Calculated properties

Calculations on MgTiRhTl [F-43m, No. 216] with WC yield an electron band mass of 1.26 m_0.
Calculations on TiCoSi [P4/nmm, No. 129] (under 10 GPa) with r2SCAN yield a length of lattice vector a of 3.540 Å, a length of lattice vector c of 5.985 Å, a crystallographic density Dx of 5.973 g/cc, a mean nearest-neighbour distance of 2.363 Å, a distance from silicon to the closest atom in its first coordination shell of 2.261 Å and a d_max from Si to its first coordination shell of 2.261 Å.
Calculations on W6PtAl [Pm-3, No. 200] with r2SCAN yield a volume of 16 Å^3/atom.
Calculations on NaAlSiO4 [I-4, No. 82] with vdW-DF-cx yield a volume of 13 Å^3/atom. In experiments on NaAlSiO4 (P32), the volume is 13.44 Å³/atom (300 K, diffraction).
With PBEsol, we obtain for Mg3PtPd2 [P4/mmm, No. 123] a C44 of 76.74 GPa, a direction-averaged Drude plasma frequency of 6.781 eV, an in-plane Drude plasma frequency of 6.197 eV, a c-axis Drude plasma frequency of 7.820 eV, a ⟨ρλ⟩ (orientational average) of 12.15 10⁻¹⁶ Ω m² and a resistivity–mean free path product in the basal plane of 14.21 10⁻¹⁶ Ω m².
Calculations on Ni6SiSb [P4/mmm, No. 123] with HSE06 (remark: without LO-TO splitting) yield an ω_max(Γ) of 317 1/cm.
Calculations on La2MgScNi4Ga4 [C2/m, No. 12] with PET-OMat-S (machine-learned potential) yield a volume of 18 Å^3/atom.
Calculations on ScHfNO2 [I212121, No. 24] with HSE06 yield a ΔEf of -2.9 eV per atom.
Calculations on Zn3ScAlS6 [R3m] with HSE06+D3(BJ) yield a theoretical band gap of 1.2 eV.
Calculations on Ti2Pt [I4/mmm, No. 139] with EAM (force field) yield a B0 of 148 GPa.
Calculations on Hf3Sb2 [R-3m, No. 166] with r2SCAN (remark: without LO-TO splitting) yield an ω_max(Γ) of 190 1/cm.
With PBEsol, we obtain for In2AlAs2Sb [P3m1, No. 156] a volume of 28 Å^3/atom.
Calculations on Cu2Se (copper(I) selenide) [P43212, No. 96] with PBEsol yield a wavenumber of the lowest-lying optical phonon at the Brillouin zone centre (negative if imaginary) of 49.97 1/cm, a mean phonon thermal conductivity κph at a temperature of 300 K of 1.245 W/mK, a κL (⊥ c, 300 K) of 1.348 W/mK, a c-axis lattice thermal conductivity at 300 K of 1.039 W/mK and an average κL at 300 K (isotopically pure) of 1.247 W/mK. When Cu2Se (phase not stated) is measured, the thermal conductivity is 1.57 W/(m K) (298 K) and the thermal conductivity is 1.57 W/(m K) (298 K, p-type).
With HSE06, we obtain for La3TeS2 [P-3m1, No. 164] an average DOS within approximately ±0.2 eV of the Fermi level of 0.464 states/eV per atom, a Voigt–Reuss–Hill shear modulus of 37.04 GPa, a VRH Young's modulus of 95.43 GPa, a C11 of 122.7 GPa, a C12 of 41.72 GPa and a C13 of 60.60 GPa.
With HSE06, we obtain for HP-bismuth oxide (biaxially strained by -1.6% in the (10-10) plane) a theoretical band gap of 2.7 eV. In experiments on unstrained Bi2O3 (phase not stated), the band gap is 2.8 eV (300 K, direct).
With PBEsol, we obtain for TiMo2TaSi4 [Pmm2] (-1.5% uniaxial strain along [010]) an average DOS within approximately ±0.2 eV of the Fermi level of 0.493 states/eV per atom, an E_strain of 2.777 meV per atom and a uniaxial stress σ (positive in tension) of -3.456 GPa.
With PBEsol+U, we obtain for BePbS2 [Pmc21, No. 26] a theoretical band gap of 0.7 eV.
With MACE-MPA-0 (machine-learned potential), we obtain for GaTaO4 (gallium tantalate) [F-43m, No. 216] a wavenumber of the lowest-lying optical phonon at the Brillouin zone centre (negative if imaginary) of 18.33 1/cm.
With PBEsol, we obtain for corundum-type vanadium sesquioxide ([0001] axis strained uniaxially by +2.4%) (remark: doubtful) a volume of 9 Å^3/atom. Experimentally, unstrained V2O3 (R-3c) has a volume of 9.91 Å³/atom (diffraction).
Calculations on D022 VNi3 ([100]–[001] shear strain: +2.25%) with r2SCAN+rVV10 yield an average DOS within approximately ±0.2 eV of the Fermi level of 0.608 states/eV per atom, a ⟨vF⟩ of 2.933 10⁵ m/s, an E_strain of 2.667 meV per atom and a shear stress of 3.525 GPa.
With SevenNet-l3i5 (machine-learned potential), we obtain for Ti3HfCN3 [P4/mmm, No. 123] a wavenumber of the lowest-lying optical phonon at the Brillouin zone centre (negative if imaginary) of 142.5 1/cm.
Calculations on Sr2PtAl2Ga [P-6m2, No. 187] with BLYP yield a volume of 27 Å^3/atom.
Calculations on AuSnBi [F-43m, No. 216] with HSE06 yield an average DOS within approximately ±0.2 eV of the Fermi level of 0.319 states/eV per atom and a ⟨vF⟩ of 8.001 10⁵ m/s.
With SCAN, we obtain for Hf2MoNi [P4/mmm] a ΔEf of -0.3 eV per atom.
Calculations on Ta2NbPd [P4/mmm, No. 123] with HSE06 yield a volume of 17 Å^3/atom.
Calculations on BaSi2 [P4332] (+1.5% uniaxial strain along [001], other dimensions held) with HSE06 yield a theoretical direct gap Eg,dir of 0.369 eV, an E_strain of 1.651 meV per atom and a uniaxial stress σ (positive in tension) of 1.374 GPa. When BaSi2 (Pnma) is measured, the smallest direct gap is 1.39 eV (film, 500 nm, 295 K, direct absorption edge from photocurrent spectrum).
Calculations on MgHg7SSe7 [P3m1, No. 156] with LDA (remark: doubtful: it includes the strain energy of another functional's geometry) yield a ΔEf of -0.3 eV per atom.
With PBEsol, we obtain for Zr4RhIn [P4/mmm, No. 123] a C33 of 131.0 GPa, a C44 of 67.54 GPa, a ν_VRH of 0.343, a longitudinal sound velocity vl (polycrystalline) of 4.748 km s⁻¹, an isotropic aggregate VS of 2.322 km s⁻¹ and an elastic Debye temperature θD of 283.9 K.
Calculations on NbNiCu2 [P4mm] with LDA yield a ΔEf of 0.0 eV per atom.
Calculations on HgZn3SeTe3 [Amm2, No. 38] with MACE-MPA-0 (machine-learned potential) yield a volume of 30 Å^3/atom.
Calculations on Ru3IrNi2 [P3m1] with BEEF-vdW yield a volume of 13 Å^3/atom.
With DSH, we obtain for InAl2P3 [I-4m2, No. 119] (ε = +3% along [001], all other strain components zero) a theoretical band gap of 2.3 eV.